How well do first-principles methods describe C20H18N4 (P-1)?

Volume. In the lab it is 9.66 Å³/atom (110 K, diffraction) and 9.88 Å³/atom (296 K, diffraction). Calculations give 8.532 Å³/atom with LDA, 9.284 Å³/atom with r²SCAN+D3(BJ), 9.308 Å³/atom with rVV10, 10.42 Å³/atom with BEEF-vdW, 9.433 Å³/atom with PET-MAD-S 1.6+D3(BJ) (machine-learned potential) and 9.23 Å³/atom with r²SCAN+rVV10.